DFT results

r2SCAN gives WPt8Zn2 (space group C2/m) a permittivity at 633 nm (ε1) of 1.0 and a permittivity at 633 nm (ε2) of 40.
r2SCAN predicts that Ca2Mn2C3 (space group C2/m) has a resistivity times mean free path along worst axis of 90.2 ×10⁻¹⁶ Ω m².
r2SCAN gives Zn2Pd4ScY (space group R-3m) an interband ε2 (0.5 eV) of 61, an interband ε2 (0.75 eV) of 20, an interband ε2 (1 eV) of 15, an interband ε2 (1.25 eV) of 14, an interband ε2 (1.5 eV) of 8.2 and an interband ε2 (2 eV) of 8.1.
r2SCAN gives In4YNaS8 (space group R3m) a nearest neighbours (In–S) of 2.52 Å, a nearest neighbours (Na–S) of 2.57 Å and a nearest neighbours (Y–S) of 2.67 Å.
r2SCAN gives Zr2Ti3Ni4 (space group P21/c) a mean Bader basin volume (Zr) of 14.7 Å³, a mean Bader basin volume (Ti) of 11.0 Å³ and a mean Bader basin volume (Ni) of 19.0 Å³.
r2SCAN gives Au8PdMg2 (space group C2/m) a mean Bader charge (Mg) of 1.65 e, a mean Bader charge (Pd) of -0.34 e and a mean Bader charge (Au) of -0.37 e.
r2SCAN gives Ga14InMg (space group Amm2) a mean Bader basin volume (Mg) of 7.3 Å³, a mean Bader basin volume (In) of 22.5 Å³ and a mean Bader basin volume (Ga) of 19.4 Å³.
r2SCAN shifted to the HSE06 gap predicts that Hg2CuBaF8 (space group P-1) has a refractive index at long wavelengths of 1.64, an electronic permittivity of 2.70, a refractive index at 589 nm of 1.67, a birefringence at long wavelengths of 0.040, a birefringence at 589 nm of 0.047 and a Abbe number of 39.
r2SCAN predicts that Sc5AuSe4 (space group I4/m) has an interband ε2 (3 eV) of 3.2 and an interband ε2 (5 eV) of 7.9.
r2SCAN predicts that CaCO3 (space group P-1) has a hole mass (at 37° from the normal to the ab plane) of 2.4 m_e, a hole mass (at 18° from b) of 4.2 m_e and a hole mass (at 33° from a) of 11 m_e.
In the lab, Mo5AlMg3NaO20 (P-1) shows a volume of 13.68 Å³/atom (diffraction). r2SCAN gives Mo5AlMg3NaO20 (space group P-1) a volume of 13.6 Å³/atom.
r2SCAN+rVV10 predicts that AlBiSr2Se5 (space group Cmc21) has a formation energy of -1.49 eV/atom.
r2SCAN+rVV10 predicts that EuSr2Se3 (space group P-3m1) has a resistivity times mean free path along worst axis of 852 ×10⁻¹⁶ Ω m² and a spin polarisation of current of 100 %.
r2SCAN predicts that Zn2Ir3Sr2 (space group C2/m) has a mean Bader basin volume (Sr) of 17.8 Å³, a mean Bader basin volume (Ir) of 24.7 Å³ and a mean Bader basin volume (Zn) of 15.8 Å³.
r2SCAN+U gives CrMgP2O7 (space group C2) a magnetic moment of 0.00 μB/atom.
r2SCAN gives InZn2Rh4V (space group P4/mmm) an elastic constant (C11) of 315 GPa, an elastic constant (C12) of 119 GPa, an elastic constant (C13) of 184 GPa, an elastic constant (C33) of 234 GPa, an elastic constant (C44) of 106 GPa and an elastic constant (C66) of 68.3 GPa.